First-principles data

Cs2PdBi2 (Cmcm) by r2SCAN+rVV10 => bulk modulus B 17 GPa
MnCuGa (P63/mmc) by r²SCAN => bulk modulus B 113 GPa
Ba3V4O13 (C2/c) by PBEsol => bulk modulus B 45 GPa
CdAsP (Pna2$_{1}$, orthorhombic) by r²SCAN => bulk modulus B 55 GPa
Tl$_{3}$ScSe$_{3}$ (P2$_{1}$/m, monoclinic) by r2SCAN+rVV10 => bulk modulus B 25 GPa
Mg$_{2}$Al$_{2}$Po$_{5}$ (P$\bar{3}$m1, trigonal) by r2SCAN+rVV10 => bulk modulus B 30 GPa
Fe8Co (R-3) by r²SCAN => bulk modulus B 180 GPa
Heusler Co$_{2}$MnSb (Fm$\bar{3}$m, cubic) by r²SCAN => bulk modulus B 182 GPa
barium cerium(IV) phosphate (BaCe(PO$_{4}$)$_{2}$) (C2/m, monoclinic) by r²SCAN => bulk modulus B 42 GPa
Cs$_{2}$BiHgI$_{6}$ (P2$_{1}$/c, monoclinic) by r2SCAN+rVV10 => bulk modulus B 18 GPa
PrZrIr (Pnma) by r²SCAN => bulk modulus B 92 GPa
wurtzite zinc telluride by r2SCAN+rVV10 => bulk modulus B 52 GPa [expt.: ZnTe (F-43m): bulk modulus = 51 GPa]
LiPd$_{6}$Te (Fm$\bar{3}$m, cubic) by r²SCAN => bulk modulus B 141 GPa
magnesioferrite (magnesium ferrite) by r²SCAN => bulk modulus B 173 GPa [expt.: bulk modulus = 170.5 GPa (spinel, 300 K, powder XRD equation of state)]
Ti$_{5}$CuGa$_{3}$ (P6$_{3}$/mcm, hexagonal) by r²SCAN => bulk modulus B 124 GPa
CuAu-ordered Ga$_{2}$AsP by r²SCAN => bulk modulus B 80 GPa
LiSn$_{4}$Se$_{8}$ (F$\bar{4}$3m, cubic) by r²SCAN => bulk modulus B 40 GPa
monoclinic barium bismuth oxide (C2/m, monoclinic) by r2SCAN+rVV10 => bulk modulus B 124 GPa [expt.: bulk modulus = 157 GPa (high-pressure X-ray diffraction)]
CuIn3Se5 (P1) by r²SCAN => bulk modulus B 34 GPa
MgNiP (Pnma, orthorhombic) by r²SCAN => bulk modulus B 128 GPa
La$_{2}$Ag$_{3}$Zn (Cm, monoclinic) by r²SCAN => bulk modulus B 59 GPa
Zr$_{3}$GaO (Cmcm, orthorhombic) by r²SCAN => bulk modulus B 153 GPa
Mo6ZnSi (Pm-3) by r²SCAN => bulk modulus B 252 GPa
MgHgSn$_{2}$P$_{4}$ (I$\bar{4}$, tetragonal) by r²SCAN => bulk modulus B 64 GPa